{"compound": "Ti₂ReZn", "space_group": "Fm-3m", "method": "r²SCAN", "volume [Å³/atom]": 15.1}
{"compound": "Nb₃AsTe₃", "space_group": "P6₃/m", "method": "GGA-PBEsol", "bulk modulus [GPa]": 76}
{"compound": "MnPt₇(1 1 1)", "space_group": "Fm-3m", "method": "r2SCAN+rVV10", "surface energy [J/m2]": 2.07}
{"compound": "orthorhombic Y₃Ge₅", "system": "dilute Rh impurity", "method": "r²SCAN", "heat of solution of Rh [eV]": -0.64, "heat of solution of Rh at saturation [eV]": 1.03, "change of volume by one atom of Rh [Å³]": 4.6}
{"compound": "YAlSe₃", "space_group": "Pm", "method": "r2SCAN+rVV10", "bulk modulus [GPa]": 33}
{"compound": "Cu₂ZnSiSe₂S₂", "space_group": "C2", "method": "r2SCAN+rVV10", "shear modulus [GPa]": 34, "Young's modulus [GPa]": 91}
{"compound": "BaBAsO₅", "space_group": "P3₁21", "method": "r²SCAN", "volume [Å³/atom]": 13.8, "experiment": "BaBAsO5 (P31): volume 13.54 Å³/atom (diffraction)"}
{"compound": "Pt₃Sb₄Te₂", "space_group": "P31m", "method": "r2SCAN+rVV10", "formation energy [eV/atom]": -0.38}
{"compound": "BaAl₂Te₄", "space_group": "P4/nbm", "system": "start: r²SCAN", "method": "GW (G0W0 from r2SCAN)", "computed band gap [eV]": 2.97}
{"compound": "Mg₇In₅", "space_group": "C2/m", "method": "r²SCAN", "shear modulus [GPa]": 12, "Young's modulus [GPa]": 32}
{"compound": "CuGe₁₂Si₁₇P₂", "space_group": "P1", "system": "no spin", "method": "r²SCAN", "volume [Å³/atom]": 20.7}
{"compound": "In₄BiTe₂(2 1 1)", "space_group": "I4₁/amd", "method": "r2SCAN+rVV10", "surface energy [J/m2]": 0.36}